Simulation summary

B1 BaO; AFQMC; volume per atom 21 Å3/atom
ZnAu$_{4}$ (10$\bar{1}$1) in R$\bar{3}$m, 5.0 Å thick film; HSE06; calculated bandgap 0.0 eV
TiCoP in Pnma, (010) surface, 3.5 Å film; PET-OMat-S (machine-learned potential); surface energy γ 2.3 J/m²
NiCaSi$_{3}$ in I4mm, neutral Ni vacancy, 25 atoms per supercell; LDA; density of electronic states g(E) within roughly 0.4 eV on either side of the Fermi level 0.309 states/eV per atom
AlZr$_{2}$Si$_{2}$ in Immm; LDA (remark: doubtful: it includes the strain energy of another functional's geometry); heat of formation -0.8 eV per atom
KAgF4 in I4/mcm, neutral Ag interstitial, 24-atom cell; r2SCAN; cell spin magnetic moment 1 μB; maximum site-projected spin moment 0.147 μB
Al$_{4}$RhIr$_{2}$Ti in R$\bar{3}$m, Ga substitutional on Al (8-fold site), substituted fraction x = 1/16; r2SCAN (remark: not the ground state); substitution energy E$_{sub}$ 0.6 eV
CaK$_{2}$Br$_{4}$ (100) in C2/m, 12.2 Å thick film; N12-SX; ionization energy 6.8 eV
Sn$_{4}$ZnRh$_{2}$ (10$\bar{1}$1) in R$\bar{3}$m, 11.1 Å thick film; HSE06; calculated bandgap 0.0 eV
ordered Sc$_{0.4}$In$_{0.6}$N in R3m; PET-OMAD-S (machine-learned potential); Hill shear modulus 46.59 GPa; Young's modulus E in the Hill approximation 125.4 GPa; elastic stiffness coefficient c$_{11}$ 215.8 GPa; elastic stiffness coefficient c$_{12}$ 104.6 GPa; elastic stiffness coefficient c$_{13}$ 88.30 GPa; elastic stiffness coefficient c$_{33}$ 225.7 GPa
W$_{2}$ZnLa$_{2}$Ba$_{2}$O$_{12}$ in R$\bar{3}$, Ta substitutional on W, substituted fraction x = 1/4; HSE06; calculated maximum gap around the Fermi energy 4.255 eV; cell spin magnetic moment 1 μB; maximum site-projected spin moment 0.183 μB [measured: undoped W2ZnLa2Ba2O12 (R-3): band gap 3.75 eV (powder, diffuse reflectance)]
CoHfSi (001) in Pnma, 14.0 Å thick film; PBEsol; density of electronic states g(E) within roughly 0.2 eV on either side of the Fermi level 0.829 states/eV per atom
VB$_{3}$ (11$\bar{2}$0) in R$\bar{3}$m, 5.8 Å thick film; r2SCAN; calculated bandgap 0.0 eV
Zn$_{3}$S$_{2}$Te in R3m, neutral O interstitial defect, 24 atoms per supercell; mBJ; calculated maximum gap around the Fermi energy 1.668 eV; calculated energy separation between the highest filled and lowest empty states 1.668 eV
Al$_{8}$Fe$_{4}$Eu in I4/mmm, neutral Fe vacancy, 26-atom host supercell, chemical potentials taken from the elemental phases; PBEsol; ΔE$_{f}$ 2.0 eV
ordered Rb$_{0.5}$K$_{0.5}$BiO$_{2}$ (100) in C2, 6.5 Å thick film; HISS+SOC; calculated smallest valence-to-conduction band gap at the same k-point 3.743 eV
BiSn$_{2}$Cs$_{6}$Sb$_{5}$ in P1; r2SCAN; average bond length from Bi to its 2 closest atoms 2.988 Å
Bi$_{2}$Ca$_{2}$Sr$_{2}$S in I4/mmm; PBEsol (remark: doubtful); electron effective mass m* 0.22 m_e
Nb$_{7}$Ti (100) in I4/mmm, 9.2 Å thick film; r2SCAN; surface energy γ 2.2 J/m²
Ag2S in P212121; r2SCAN; length of lattice vector a 4.335 Å; unit-cell parameter b 6.915 Å; lattice parameter c 7.322 Å; calculated density 7.499 g/cm3; average distance from each atom to its closest neighbor 2.575 Å; shortest interatomic distance 2.555 Å [measured: Ag2S (P21/c): density 7310 kg/m³]
Rh$_{2}$BaSi$_{9}$ in P$\bar{1}$, neutral Rh vacancy (site 1 of 2), 48 atoms per supercell; HSE06; calculated energy separation between the highest filled and lowest empty states 0.000 eV
ordered Al$_{1.5}$Ga$_{0.5}$TiO$_{5}$ in Cm; PBEsol; electron effective mass m* 2.50 m_e
In$_{3}$Sn$_{2}$Mg$_{19}$ in P1, pair arrangement: intermediate; r2SCAN; density of electronic states g(E) within roughly 0.4 eV on either side of the Fermi level 0.407 states/eV per atom
Mg$_{2}$BaO$_{3}$ (100) in Immm, 7.1 Å thick film; HISS; calculated bandgap 4.5 eV